First-principles data

PBEsol predicts that a (11-20)-oriented CdMnSSe surface (R3m) (thickness t = 7.6 Å) (remark: not the ground state) has a magnetic moment of 1.2 μB per atom. LDA predicts that Ta incorporated on the Te sublattice in WTeO6 (R-3) (1 in every 4, with +1% equibiaxial strain parallel to (0001) in the ordered crystal's frame) (remark: doubtful: the moment doesn't fit the electron count, so bands are partly filled on this k-mesh) has a calculated maximum bandgap in the neighbourhood of the Fermi energy of 1.454 eV and a calculated gap between the highest occupied and lowest unoccupied levels of 0.000 eV. optB88-vdW predicts that the (10-10) surface of Pd6GeSi2 (P-62m) (5.7 Å film) has a calculated energy gap of 0.0 eV. PBEsol gives ordered AlP0.5As0.5 (Pmn21) an E_form of -0.5 eV atom⁻¹. PBEsol gives YTaO4 (I-4m2) an average volume per atom of 14 Å³/atom. Experiment gives YTaO4 (P2/c) a volume of 12.21 Å³/atom (diffraction). LDA predicts that SrZrPd2Sb2 (R3m) has a calculated gap between the highest occupied and lowest unoccupied levels of 0.077 eV. r2SCAN gives Sb incorporated on the Te sublattice in a sheet of InTe (1 in every 18 substituted) a substitution energy of 1.5 eV. PBE gives HfNbAlC (P-3m1) an average volume per atom of 16 Å³/atom. MACE-MPA-0 (machine-learned potential) predicts that YScB4 (Pmmm) has a formation energy referenced to the P6/mmm phases of ScB2 and YB2 of 36.38 meV per atom. PBE+D3(BJ) predicts that a neutral S-on-Mo antisite (next to 3 S and 3 Se) in ordered MoS0.5Se1.5 (P3m1) (24-atom simulation cell, -1% equibiaxial strain parallel to (0001)) (remark: doubtful: the moment doesn't fit the electron count, so bands are partly filled on this k-mesh) has a net μ_spin per cell of 0.552 μB and a highest spin moment of any atom of 0.077 μB. PBEsol gives the (001) surface of Nb (Im-3m) (9.9 Å film) (remark: doubtful: it includes the strain energy of another functional's geometry) a surface energy per unit area of 2.6 J/m2. In the lab, Nb (Im-3m) shows a mean surface energy of 2.1 J/m² (high temperature, printed temperature unit doubtful). PBE predicts that a neutral Si vacancy defect in willemite-II Si3N4 (I-43d) (supercell of 28 atoms) (remark: doubtful) has a highest spin moment of any atom of 0.235 μB.